Computed values

Task: estimate the DFT-r2SCAN result for Ti4P3S (P63/mmc).
Answer: theoretical band gap 0.0 eV

Task: estimate the optB86b-vdW result for rhombohedral Nb₃As₂Te₂ (#160).
Answer: formation energy -0.6 eV/atom

Q: What does DFT-r2SCAN give for the (110) surface of AlSb (F-43m)?
A: The ionization potential is 5.1 eV.
Experimentally, it has an ionisation energy of 5.22 eV (single crystal, (110) face, 2e+17 carriers per cm³, 300 K, p-type, photoemission threshold).

Q: What does vdW-DF-cx give for monoclinic Nb₂HfS₉ (#11)?
A: The density is 4.97 g/cm³, the energy above competing phases is 31 meV/atom and the states at Fermi level is 0.22 per eV per atom.

Q: What does r²SCAN+U give for orthorhombic FeK₂GeO₄ (#29) (remark: the magnetic order is undecided)?
A: The magnetic moment is 0.0 μB/atom.

Task: estimate the DFT-r2SCAN result for monoclinic Mg₂Si₅O₁₂ (#13).
Answer: electronic permittivity 2.57, lowest optical vibration at Γ 88 cm⁻¹ and highest vibration at Γ, with the longitudinal shift 1218 cm⁻¹

Q: What does r²SCAN+rVV10 give for alpha-IrLi₂O₃ (#12)?
A: The density is 7.97 g/cm³, the energy above competing phases is -5 meV/atom and the cohesive energy is 4.82 eV/atom.

Q: What does DFT-r2SCAN give for Cu6ZnGe2 (P-62m)?
A: The formation energy is 0.1 eV/atom.

Q: What does r²SCAN+U give for Ca2V2O7 (P21/c)?
A: The formation energy is -2.9 eV/atom.
In experiments on Ca2V2O7 (P-1), the formation enthalpy is -3083 kJ/mol (298 K, Kubaschewski's thermochemical tables).

Q: What does DFT-r2SCAN give for cubic ThBa₆O₈ (#225)?
A: The formation energy is -3.0 eV/atom.

Q: What does DFT-r2SCAN give for Cs2CdTiMo4O16 (P-1)?
A: The bulk modulus is 12 GPa.

Task: estimate the DFT-HSE06 result for orthorhombic CuGe₂Si₄As₃ (#44).
Answer: formation energy -0.1 eV/atom

Q: What does DFT-HSE06 give for tetragonal SnHg₂P₂Se (#119)?
A: The theoretical band gap is 0.0 eV.

Q: What does at 0 K, r²SCAN+rVV10 give for triclinic Ca₃SrSb₄S₈F₄ (#1)?
A: The largest clamped Pockels coefficient r is 1.85 pm/V, the largest clamped n³r is 18.8 pm/V and the clamped n³r over the permittivity along the field in the best direction is 1.36 pm/V.

Task: estimate the strained cells' stresses (r²SCAN+rVV10) result for Cu2Ga2Te3Se (C2).
Answer: longitudinal modulus, as AMSET was given it 100 GPa

Q: What does r²SCAN with independent particles and r²SCANh's gap, where absorption reaches 1 per μm give for hexagonal Nb₃ScO₆ (#182) (gap: own, wavelength: 1550, thickness: 500)?
A: The photon energy at which absorption reaches 1 per μm is 1.91 eV.

Task: estimate the DFT-r2SCAN result for orthorhombic Zn₄Pt (#63).
Answer: root-mean-square Fermi velocity 9.78 10⁵ m/s, plasma frequency along a 6.39 eV, plasma frequency along b 4.81 eV and plasma frequency along c 7.42 eV

Q: What does r²SCAN+rVV10 give for tetragonal AuRbH₃ (#139)?
A: The formation energy is -0.2 eV/atom.

Q: What does r²SCAN+rVV10 give for tetragonal DyHS (#129)?
A: The bulk modulus is 98 GPa.

Task: estimate the DFT-r2SCAN result for tetragonal Pt₅Co₄ (#139).
Answer: density 16.41 g/cm³, energy above competing phases 38 meV/atom, cohesive energy 5.33 eV/atom and states at Fermi level 0.55 per eV per atom

Task: estimate the DFT-r2SCAN result for cubic Zn₂NiTi(311) surface (#216) (no spin).
Answer: surface energy 1.9 J/m2

Task: estimate the r²SCAN+U result for orthorhombic TiFeBiBaO₆ (#26).
Answer: volume 13 Å³/atom

Task: estimate the DFT-r2SCAN result for hexagonal Zr₃C₂Bi (#194).
Answer: bulk modulus 147 GPa

Q: What does DFT-r2SCAN give for the (112) surface of CsAlSn4Ge (I-4m2)?
A: The work function is 3.9 eV.